DFT results

Formula, Space group, System, Theory, Remark, Result, experiment
MnSnCl6, "P312, No. 149", -, N12-SX, not the ground state, theoretical energy band gap 1.88 eV, -
Ti6In2O, "P-3m1, No. 164", initialized in the C2/m phase, MACE-MPA-0 (machine-learned potential), -, formation energy per atom -0.77 eV/atom, -
TlNaZn3O4, "Cm, No. 8", -, hybrid DFT (HSE06), -, theoretical energy band gap 3.20 eV, -
Sr5N2Se2, C2/m, at 8 GPa, DFT-PBEsol, -, theoretical energy band gap 0.90 eV, -
VWSiC3, "P3m1, No. 156", -, hybrid DFT (HSE06), -, theoretical energy band gap 0.00 eV, -
La4In3, "R-3, No. 148", -, DFT (r2SCAN), -, lowest ω_opt(Γ) (< 0 if imaginary) -67.14 cm⁻¹, -
D022 TaAl3, I4/mmm, -, PET-OMat-S (machine-learned potential), -, average volume per atom 16.0 A^3/atom, "volume 15.75 Å³/atom (293 K, diffraction)"
SrPdCoAl5, Imm2, -, DFT (r2SCAN), -, D_calc 4.426 g/cc; mean NN distance 2.506 angstrom; lattice constant a 4.052 angstrom; b-axis length 7.225 angstrom; unit-cell parameter c 9.941 angstrom; average of the 7 shortest interatomic distances from the Co site 2.438 angstrom, -
Sr3Pd3Ga2Sn, "Imm2, No. 44", -, r2SCAN+SOC, doubtful: it includes the strain energy of another functional's geometry, total energy with respect to the Amm2-ordered phase 3.250 meV atom⁻¹, -
CaAl2Te4, "I422, No. 97", -, hybrid DFT (HSE06), doubtful, mh* (harmonic average over directions) 0.299 m_e, -
antiperovskite Ca3SnO, "Pm-3m, No. 221", -, SevenNet-0 (machine-learned potential), -, bulk modulus B 53 GPa, -
Li2MoS4, Fd-3m, -, DFT-PBEsol, -, average volume per atom 19.5 A^3/atom, -
CaLa2Nb2O9, "I4/mmm, No. 139", -, rMS-RPBEl, doubtful, mh* (harmonic average over directions) 2.609 m_e, -
Cs2MnF2Br4, "I4/mmm, No. 139", -, DFT (r2SCAN), -, average volume per atom 32.0 A^3/atom, -
SrMg2O3, "Immm, No. 71", -, hybrid DFT (HSE06), -, D_calc 4.177 g/cc; mean NN distance 2.121 angstrom; lattice constant a 3.358 angstrom; b-axis length 4.137 angstrom; unit-cell parameter c 10.54 angstrom; average of the 8 shortest interatomic distances from the Sr site 2.687 angstrom, -
TeSe3O, "P1, No. 1", -, DFT-PBEsol, -, formation energy per atom -0.23 eV/atom, -